Calculated properties

1. alpha-tantalum hemicarbide (P-3m1): r²SCAN cell volume per atom 13.8 Å³/atom [experiment: volume = 13.77 Å³/atom (293 K, diffraction)]
2. InGaN2 (P-4m2), -1.2% uniaxial strain along [001]: SevenNet-0 (machine-learned potential) cell volume per atom 13.8 Å³/atom
3. Sc2BC2 (I4/mmm): LDA cell volume per atom 11.3 Å³/atom
4. ordered Sc0.5Al0.5N (P3m1): GGA-PBEsol cell volume per atom 12.2 Å³/atom
5. Ru2Al3 (I4/mmm): GGA-PBE cell volume per atom 13.8 Å³/atom
6. Pt2Si (I4/mmm): GGA-PBE cell volume per atom 16.0 Å³/atom [experiment: volume = 15.49 Å³/atom (diffraction)]
7. gallium(III) phosphide: GGA-PBEsol cell volume per atom 20.1 Å³/atom [experiment: volume = 20.24 Å³/atom (diffraction)]
8. B2 GaRu (Pm-3m): PW91 cell volume per atom 13.9 Å³/atom [experiment: volume = 13.64 Å³/atom (diffraction)]
9. zvyagintsevite (PbPd3): GGA-PBEsol cell volume per atom 16.5 Å³/atom [experiment: volume = 16.16 Å³/atom (diffraction)]
10. calcium cyanamide (R-3m), under 4 GPa: GGA-PBE cell volume per atom 14.1 Å³/atom [experiment: CaCN2 (R-3m) at ambient pressure: volume = 14.54 Å³/atom (diffraction)]
11. SnRu2Lu (Fm-3m): GGA-PBEsol cell volume per atom 16.9 Å³/atom
12. BN (Fmm2): rVV10 cell volume per atom 9.0 Å³/atom [experiment: BN (F-43m): volume = 5.91 Å³/atom (diffraction)]
13. Zn2STe (P3m1), at 1 GPa: PET-OMat-S+D3(BJ) (machine-learned potential) cell volume per atom 23.3 Å³/atom
14. hcp rhenium, under biaxial strain of +1.2% in the (0001) plane: AM05 cell volume per atom 14.7 Å³/atom [experiment: unstrained Re (P63/mmc): volume = 14.71 Å³/atom (diffraction)]
15. BeSO4 (I-4): MACE-MPA-0 (machine-learned potential) cell volume per atom 12.4 Å³/atom [experiment: volume = 11.59 Å³/atom (diffraction)]
16. cubic BAs (F-43m), +2% biaxial strain in the (001) plane: GGA-PBEsol cell volume per atom 14.1 Å³/atom [experiment: unstrained BAs (F-43m): volume = 13.63 Å³/atom (diffraction)]
17. β-sodium azide: LDA cell volume per atom 13.3 Å³/atom
18. HfSiC2 (P3m1), +1% uniaxial strain along [1-100]: PET-OMat-S (machine-learned potential) cell volume per atom 13.4 Å³/atom
19. Cd2STe (P3m1): GGA-PBE cell volume per atom 30.6 Å³/atom
20. ordered AlAs0.5Sb0.5 (P-4m2), ε_[001] = -1.2%, uniaxial: PET-OMat-S (machine-learned potential) cell volume per atom 26.7 Å³/atom
21. aluminum nitride, under 15 GPa: PET-OMAD-S (machine-learned potential) cell volume per atom 9.8 Å³/atom [experiment: AlN (P63mc) at ambient pressure: volume = 10.43 Å³/atom (diffraction)]
22. AlBAs2 (R3m), at 5 GPa: PBE+D3(BJ) cell volume per atom 17.2 Å³/atom
23. ZnCa2As2 (I4/mmm): PBEsol+D3 cell volume per atom 26.3 Å³/atom
24. MoTi (Pm-3m): r²SCAN cell volume per atom 15.7 Å³/atom
25. cesium silver bismuth chloride double perovskite, under 4 GPa: GGA-PBEsol cell volume per atom 27.5 Å³/atom [experiment: Cs2AgBiCl6 (Fm-3m) at ambient pressure: volume = 31.43 Å³/atom (293 K, diffraction)]
26. zinc-blende CdTe (F-43m), +3.6% biaxial strain in the (001) plane: GGA-PBEsol cell volume per atom 35.0 Å³/atom [experiment: unstrained CdTe (F-43m): volume = 34.01 Å³/atom (diffraction)]
27. ringwoodite (magnesium orthosilicate): PET-OMat-S (machine-learned potential) cell volume per atom 9.7 Å³/atom [experiment: volume = 9.36 Å³/atom (diffraction)]
28. CSi3 (R3m): GFN1-xTB (tight binding) cell volume per atom 16.3 Å³/atom
29. TiAl (P-3m1): GGA-PBE cell volume per atom 16.9 Å³/atom
30. α-sodium cobalt oxide: GGA-PBEsol cell volume per atom 9.3 Å³/atom
31. Al2AgTi (P4/mmm): GGA-PBE cell volume per atom 16.3 Å³/atom
32. half-Heusler LiCdN (F-43m): PET-OMAD-S (machine-learned potential) cell volume per atom 12.5 Å³/atom